| compound | space group | system | method | remark | result | lab value |
|---|---|---|---|---|---|---|
| Ga4Se7S | P1 | - | GLLB-SC | - | electron effective mass 0.26 m_e | - |
| Ag2Cu2TiS4 | I-42m | - | PBE0 | without LO-TO splitting | top zone-centre optical mode 428 cm-1 | - |
| RhRbSe₂ | No. 160 | - | QSGW | - | calculated minimum direct band gap 2.354 eV | - |
| Al₄CuCoTa₄ | No. 38 | - | DFT-LDA | - | N(E) within ~0.2 eV of EF 0.666 states/eV per atom; spin polarization near the Fermi level 0.10 %; highest spin moment of any atom 0.099 μ_B | - |
| Mn | No. 166 | (0001) plane strained biaxially by +2% | DFT-LDA | - | average volume per atom 10 Å3/atom | unstrained Mn (I-43m): volume = 12.21 Å³/atom (298 K, diffraction) |
| Zn₂Au₃ | No. 139 | - | mBEEF | doubtful: it includes the strain energy of another functional's geometry | formation energy from the elements -0.2 eV per atom | - |
| V₂PtS₄Se₂ | No. 12 | - | HSE06+D3(BJ) | - | N(E) within ~0.2 eV of EF 0.144 states/eV per atom | - |
| Nb3Se2 | R-3m | - | DFT (PBEsol) | without LO-TO splitting | top zone-centre optical mode 275 cm-1 | - |
| MgB₂GeO₆ | No. 148 | - | r2SCAN+rVV10 | - | formation energy from the elements -2.5 eV per atom | - |
| ZnMgO₂ | No. 164 | uniaxial strain ε = +1% along [0001] | r2SCAN meta-GGA | - | strain energy Es 0.858 meV per atom; uniaxial stress σ (positive in tension) 3.009 GPa | - |
| CdAg₂GeSe₂S₂ | No. 1 | - | rev-vdW-DF2 | - | direction-averaged hole mass mh (harmonic mean) 0.244 m_e | - |
| PtAl3 | Cmcm | - | DFT (PBEsol) | - | N(E) within ~0.2 eV of EF 0.286 states/eV per atom; Voigt–Reuss–Hill shear modulus 48.58 GPa; isotropic Young's modulus in the Voigt–Reuss–Hill (VRH) scheme 127.1 GPa; Hill-averaged Poisson ratio 0.308; isotropic aggregate VP 4.782 km/s; speed of sound (shear waves, polycrystal) 2.520 km/s | - |
| AlZnMgCuS₄ | No. 82 | - | r2SCAN meta-GGA | - | direction-averaged hole mass mh (harmonic mean) 1.130 m_e; highest Gamma-point phonon wavenumber of the calculated cell 428.1 cm-1; energy relative to the composition-weighted average of CuZn₂AlS₄ and CuMg₂AlS₄ in their I4̄2m forms 1.487 meV per atom | - |
| As₂SSe₂ | No. 166 | +3% equibiaxial strain in (0001), other strain components zero | vdW-DF-cx | - | strain energy Es 17.72 meV per atom; average in-plane stress (σxx + σyy)/2 (tensile > 0) 4.003 GPa | - |
| BAl₂P₂As | No. 156 | - | DFT (PBEsol) | - | K0 92 GPa | - |
| 1T-NiTe₂ | No. 164 | - | DFT-LDA | - | N(E) within ~0.4 eV of EF 0.524 states/eV per atom | - |
| orthorhombic NiSi | No. 62 | uniaxial strain ε = -2% along [001] | HSE06 hybrid DFT | - | average volume per atom 12 Å3/atom | unstrained NiSi (Pnma): volume = 12.09 Å³/atom (diffraction) |
| Ge3N4 | P31c | - | DFT (PBEsol) | - | average volume per atom 12 Å3/atom | - |
| MoFeCoPb | F-43m | on the lattice of CrFeCoPb | HSE06 hybrid DFT | doubtful; without LO-TO splitting | top zone-centre optical mode 135 cm-1 | - |
| BaAsBS₄ | No. 12 | - | r2SCAN meta-GGA | without LO-TO splitting | top zone-centre optical mode 947 cm-1 | - |
| α-CdSO₄ | No. 31 | - | r2SCAN meta-GGA | without LO-TO splitting | top zone-centre optical mode 1110 cm-1 | - |
| Mg₄KSb₃ | No. 166 | - | PBEsol+D3 | without LO-TO splitting | top zone-centre optical mode 311 cm-1 | - |
| PbO2 | C2/m | at 3 GPa | HSE06 hybrid DFT | - | calculated band gap Eg 0.9 eV | PbO2 (β, P42/mnm) at ambient pressure: optical gap = 1.7 eV |
| Hg₂Cd₃MgS₆ | No. 156 | uniaxial strain ε = -0.8% along [112̄0] | DFT (PBEsol) | without LO-TO splitting | top zone-centre optical mode 359 cm-1 | - |
| SnLi₂Se₃ | No. 44 | - | SG4 | - | softest optical mode frequency at q = 0 (negative if unstable) 38.67 cm-1 | - |
| Zn₂SbBr | No. 115 | - | HSE06 hybrid DFT | - | calculated minimum direct band gap 1.788 eV | - |
| Al₂Ga₃P₄As | No. 160 | - | DFT (PBEsol) | without LO-TO splitting | top zone-centre optical mode 451 cm-1 | - |
| TaMg₂N₃ | No. 12 | - | DFT (PBEsol) | - | K0 194 GPa | - |
| Hf₂SiO | No. 194 | +1.5% equibiaxial strain in (0001), other strain components zero | DFT (PBEsol) | without LO-TO splitting | top zone-centre optical mode 434 cm-1 | - |
| YGe₂ | No. 70 | - | rev-vdW-DF2 | - | N(E) within ~0.4 eV of EF 0.365 states/eV per atom | - |
| Ti4C2PSe | P-6m2 | - | DFT (PBEsol) | - | N(E) within ~0.2 eV of EF 0.399 states/eV per atom; Voigt–Reuss–Hill shear modulus 133.4 GPa; isotropic Young's modulus in the Voigt–Reuss–Hill (VRH) scheme 324.1 GPa; elastic stiffness constant C11 327.2 GPa; elastic stiffness constant C12 101.5 GPa; elastic stiffness constant C13 122.4 GPa | - |
| Sn₂AlNaO₆ | No. 146 | - | SCAN | - | electron effective mass 0.30 m_e | - |